Cd3ZnSTe3 (R3m) (biaxially strained by +3% in the (11-20) plane, cell otherwise fixed) was studied in HSE06, where its calculated minimum direct band gap equals 0.931 eV, its E(ε) − E(0) equals 17.13 meV per atom and its average in-plane stress (tensile positive) equals 2.750 GPa. CdHg5S2Se4 (P1) (biaxially strained by +1% in the (001) plane, cell otherwise fixed) was studied in HSE06, where its calculated minimum direct band gap equals 0.213 eV. hawleyite (CdS) (+3% (111) biaxial strain) was studied in PET-MAD-S 1.6 (machine-learned potential), where its E(ε) − E(0) equals 13.35 meV per atom and its average in-plane stress (tensile positive) equals 2.784 GPa. La3P2S (Immm) was studied in LDA (VWN), where its average DOS within approximately ±0.2 eV of the Fermi level equals 0.310 states/eV per atom. CdPbC4N4S4 (C2) was studied in BEEF-vdW (remark: doubtful: it relaxed to a cell whose proportions differ from the given one's by over 8%), where its atomic volume equals 21.8 Å^3/atom. Within r2SCAN+D3(BJ), the lithium tantalum niobium oxide Li2Ta3Nb3O16 (C2) is found to have a directionally averaged hole effective mass (harmonic mean) of 1.883 m0. BaBiSe3 (Imma) was studied in HSE06, where its average DOS within approximately ±0.2 eV of the Fermi level equals 0.137 states/eV per atom. Within r2SCAN+rVV10, the copper hafnium nitride CuHfN2 (P3m1) is found to have an atomic volume of 11.6 Å^3/atom. Within PBEsol, Ga2SSe2 (Imm2) is found to have an elastic Debye temperature θD of 246.5 K. Within PET-OMat-S+D3(BJ) (machine-learned potential), SnSiO4 (Cmmm) is found to have an atomic volume of 10.1 Å^3/atom. In the lab, LaNiBN (P4/nmm) shows a volume of 13.29 Å³/atom (diffraction). Within r2SCAN, LaNiBN (P4/nmm) is found to have an atomic volume of 13.0 Å^3/atom. AgPdSn2 (P4/mmm) was studied in LDA (remark: doubtful: it relaxed to a cell whose proportions differ from the given one's by over 8%), where its average DOS within approximately ±0.2 eV of the Fermi level equals 0.366 states/eV per atom and its average electron speed at the Fermi level equals 9.241 10⁵ m/s.